Simulation summary

DFT (r2SCAN) gives AlWV2 in P4/mmm an unscreened intraband plasma energy of 2.71 eV, a smallest eigenvalue of the unscreened plasma frequency tensor of 1.59 eV, a lowest-energy plasmon of 20.96 eV, a solar absorptance at zero transmittance of 41 %, a daylight transmission at 10 nm thickness of 14 % and a spectral width of the indefinite-permittivity range of 0.01 eV. r2SCAN+rVV10 predicts that Y6GeTe3S2 in C2/m has an unscreened intraband plasma energy of 3.55 eV, a smallest eigenvalue of the unscreened plasma frequency tensor of 2.53 eV, a lowest-energy plasmon of 16.46 eV, a solar absorptance at zero transmittance of 57 %, a daylight transmission at 10 nm thickness of 50 % and a spectral width of the indefinite-permittivity range of 0.58 eV. DFT (r2SCAN) gives Co in Fm-3m an unscreened intraband plasma energy of 7.97 eV, a lowest-energy plasmon of 12.11 eV, a plasmonic quality factor −ε1/ε2 at 633 nm of 0.36, a solar absorptance at zero transmittance of 30 %, a daylight transmission at 10 nm thickness of 21 % and an average interband ε₂ between 800 and 2500 nm of 26. In experiments on Co (P63/mmc), the plasma energy is 3.97 eV (Drude fit by eye to infrared optical constants). DFT (r2SCAN) gives Ni2BaP4 in Fddd an unscreened intraband plasma energy of 2.66 eV, a smallest eigenvalue of the unscreened plasma frequency tensor of 2.33 eV, a lowest-energy plasmon of 16.84 eV, a solar absorptance at zero transmittance of 54 %, a daylight transmission at 10 nm thickness of 31 % and a spectral width of the indefinite-permittivity range of 0.00 eV. DFT (r2SCAN) gives NbWPd6 in Pmm2 an unscreened intraband plasma energy of 3.72 eV, a smallest eigenvalue of the unscreened plasma frequency tensor of 2.76 eV, a lowest-energy plasmon of 9.39 eV, a solar absorptance at zero transmittance of 40 %, a daylight transmission at 10 nm thickness of 13 % and a spectral width of the indefinite-permittivity range of 0.00 eV. DFT (r2SCAN) predicts that TbPdIn in P-62m has an unscreened intraband plasma energy of 3.76 eV, a smallest eigenvalue of the unscreened plasma frequency tensor of 2.96 eV, a solar absorptance at zero transmittance of 45 %, a daylight transmission at 10 nm thickness of 26 % and an average interband ε₂ between 800 and 2500 nm of 27. DFT (r2SCAN) gives Ga3Zn4RhSr2 in P-4m2 an unscreened intraband plasma energy of 4.67 eV, a smallest eigenvalue of the unscreened plasma frequency tensor of 2.38 eV, a lowest-energy plasmon of 12.37 eV, a plasmonic quality factor −ε1/ε2 at 633 nm of 0.38, a solar absorptance at zero transmittance of 35 % and a daylight transmission at 10 nm thickness of 26 %. DFT (r2SCAN) gives AuPd7Ge2 in I4/mmm an unscreened intraband plasma energy of 5.03 eV, a smallest eigenvalue of the unscreened plasma frequency tensor of 4.65 eV, a plasmonic quality factor −ε1/ε2 at 633 nm of 0.42, a solar absorptance at zero transmittance of 37 %, a daylight transmission at 10 nm thickness of 31 % and a spectral width of the indefinite-permittivity range of 0.00 eV. DFT (r2SCAN) predicts that Sc6Sb5As in C2/m has an unscreened intraband plasma energy of 2.64 eV, a lowest-energy plasmon of 15.86 eV, a solar absorptance at zero transmittance of 56 %, a daylight transmission at 10 nm thickness of 29 %, a spectral width of the indefinite-permittivity range of 0.00 eV and an average interband ε₂ between 800 and 2500 nm of 11. DFT (r2SCAN) predicts that NbNi4Al5 in P4/mmm has an unscreened intraband plasma energy of 4.88 eV, a smallest eigenvalue of the unscreened plasma frequency tensor of 4.07 eV, a lowest-energy plasmon of 18.36 eV, a plasmonic quality factor −ε1/ε2 at 633 nm of 0.22, a solar absorptance at zero transmittance of 40 % and a daylight transmission at 10 nm thickness of 31 %. DFT (r2SCAN) predicts that IrFe in Pm-3m has an unscreened intraband plasma energy of 2.12 eV, a lowest-energy plasmon of 19.81 eV, a solar absorptance at zero transmittance of 36 %, a daylight transmission at 10 nm thickness of 7 % and an average interband ε₂ between 800 and 2500 nm of 41. r2SCAN+rVV10 gives In2GaBi in P4/mmm an unscreened intraband plasma energy of 8.64 eV, a smallest eigenvalue of the unscreened plasma frequency tensor of 7.87 eV, a lowest-energy plasmon of 11.94 eV, a plasmonic quality factor −ε1/ε2 at 633 nm of 1.4, a solar absorptance at zero transmittance of 16 % and a daylight transmission at 10 nm thickness of 13 %. r2SCAN+U predicts that Ba2FeReO6 in I4/mmm has an unscreened intraband plasma energy of 1.70 eV, a smallest eigenvalue of the unscreened plasma frequency tensor of 1.50 eV, a lowest-energy plasmon of 0.97 eV, a width Δ(ħω) of the transparency band above the plasmon of 1.39 eV, a solar absorptance at zero transmittance of 80 % and a daylight transmission at 10 nm thickness of 91 %. DFT (r2SCAN) predicts that Ca2AgIn5 in I4/mmm has an unscreened intraband plasma energy of 6.06 eV, a smallest eigenvalue of the unscreened plasma frequency tensor of 5.70 eV, a lowest-energy plasmon of 11.41 eV, a plasmonic quality factor −ε1/ε2 at 633 nm of 1.5, a solar absorptance at zero transmittance of 19 % and a daylight transmission at 10 nm thickness of 24 %. DFT (r2SCAN) predicts that Al4Ga4La3 in Immm has an unscreened intraband plasma energy of 2.90 eV, a smallest eigenvalue of the unscreened plasma frequency tensor of 2.58 eV, a lowest-energy plasmon of 13.28 eV, a solar absorptance at zero transmittance of 43 %, a daylight transmission at 10 nm thickness of 19 % and a spectral width of the indefinite-permittivity range of 0.00 eV. DFT (r2SCAN) gives Y6MgZn2 in Immm an unscreened intraband plasma energy of 1.64 eV, a smallest eigenvalue of the unscreened plasma frequency tensor of 1.28 eV, a lowest-energy plasmon of 12.26 eV, a plasmonic quality factor −ε1/ε2 at 633 nm of 0.54, a solar absorptance at zero transmittance of 40 % and a daylight transmission at 10 nm thickness of 37 %.